Calculated properties

CGe2Si3Sn2 [Amm2]; hybrid DFT (HSE06); enthalpy of formation 0.36 eV/atom
Ni2ScZr [Cmmm]; hybrid DFT (HSE06); mean atomic volume 16.0 A^3/atom
CN4Ru4Ta [P3m1]; SevenNet-0 (machine-learned potential) (remark: without LO-TO splitting); highest-frequency Γ mode without LO–TO splitting 720 cm-1
magnesium wolframate [Cmcm]; DFT-PBEsol; mean atomic volume 13.3 A^3/atom [lab value: MgWO4 (P2/c): volume = 11.00 Å³/atom (diffraction)]